formula  symmetry  system  measured  method  result
FeB  Cmcm  -  a = 2.951, b = 7.564, c = 2.953 Å (powder, X-ray diffraction, on the paper's own axes); FeB (Pnma): density 6.75 g/cm³  DFT-r2SCAN  a 2.906 Å; length of lattice vector b 7.594 Å; lattice constant c 2.922 Å; volumetric mass density 6.866 g cm⁻³; mean nearest-neighbour distance 1.961 Å; shortest Fe–neighbor distance in the first coordination shell 2.147 Å
Al<sub>5</sub>Cu  Pmmm  with the lattice vectors of AgAl<sub>5</sub>  -  DFT-r2SCAN  mean nearest-neighbour distance 2.755 Å; average distance from the Cu site to its 12 nearest neighbors 2.796 Å
AlGaTe3  Cmc21  -  -  HSE06+D3(BJ)  effective mass of electrons 0.38 m₀
BLaRh<sub>2</sub>Ru  P4/mmm  with the lattice vectors of ScRuRh<sub>2</sub>B  -  DFT-HSE06  mean density of states in a window of roughly ±0.2 eV centred on E<sub>F</sub> 0.429 states/eV per atom